r²SCAN+rVV10 predicts that Ba2C6As [P-3m1] has a magnetic moment of 0.0 μ_B/atom.

r²SCAN predicts that trigonal BaBe2(PO4)2 [P-3] has a magnetic moment of 0.0 μ_B/atom.

r²SCAN gives tetragonal KPb2Ta3O10 [P4/mmm] a magnetic moment of 0.0 μ_B/atom.

r²SCAN+rVV10 predicts that orthorhombic CsTa2O5F [Imma] has a magnetic moment of 0.0 μ_B/atom.

r²SCAN+rVV10 gives monoclinic CaSnTe2 [Pm] a magnetic moment of 0.0 μ_B/atom.

optB86b-vdW gives tetragonal ThNBr (thorium nitride bromide) [P4/nmm] a magnetic moment of 0.0 μ_B/atom.

r²SCAN predicts that rhombohedral Be3AlN3 [R3m] has a magnetic moment of 0.0 μ_B/atom.

GGA-PBEsol gives tetragonal YIr2BeSi [I4mm] a magnetic moment of 0.0 μ_B/atom.

r²SCAN+rVV10 gives Tl2Pb(SeO4)2 [R-3m] a magnetic moment of 0.0 μ_B/atom.

GGA-PBEsol gives MoCoNi2 [I4/mmm] a magnetic moment of 0.0 μ_B/atom.

r²SCAN+rVV10 predicts that cubic Li2CaPb [Fm-3m] has a magnetic moment of 0.0 μ_B/atom.

r²SCAN+rVV10 predicts that rhombohedral KC8 (potassium graphite) [R3m] has a magnetic moment of 0.0 μ_B/atom.

BEEF-vdW gives SrTeO3 [Ama2] a magnetic moment of 0.0 μ_B/atom.

r²SCAN predicts that ScAlGe [P4/nmm] has a magnetic moment of 0.0 μ_B/atom.

r²SCAN+U predicts that Cs2Ni(NO3)4 [P-1] (remark: the magnetic order is undecided) has a magnetic moment of 0.1 μ_B/atom.

r²SCAN+D4 predicts that rhombohedral NOF3 (trifluoramine oxide) [R3m] has a magnetic moment of 0.0 μ_B/atom.

r²SCAN gives tetragonal Ag2ZnSiO4 [P42/nnm] a magnetic moment of 0.0 μ_B/atom.

r²SCAN predicts that tetragonal Ti2Ag2In [I4/mmm] has a magnetic moment of 0.0 μ_B/atom.

rev-vdW-DF2 predicts that trigonal CaZnAsI [P-3m1] has a magnetic moment of 0.0 μ_B/atom.

r²SCAN predicts that Heusler Pd2MnSn has a magnetic moment of 1.1 μ_B/atom. In the lab, it shows a saturation moment per atom of 1.058 μB (saturation magnetisation).

r²SCAN+rVV10 gives monoclinic K2YScSe4 [P2/m] a magnetic moment of 0.0 μ_B/atom.

r²SCAN predicts that hexagonal BaGe2 (barium digermanide) [P6/mmm] has a magnetic moment of 0.0 μ_B/atom.

r²SCAN+rVV10 predicts that Rb3NbTe4 [Cmc21] has a magnetic moment of 0.0 μ_B/atom.

PBE0 predicts that monoclinic CsSb2F7 [C2] has a magnetic moment of 0.0 μ_B/atom.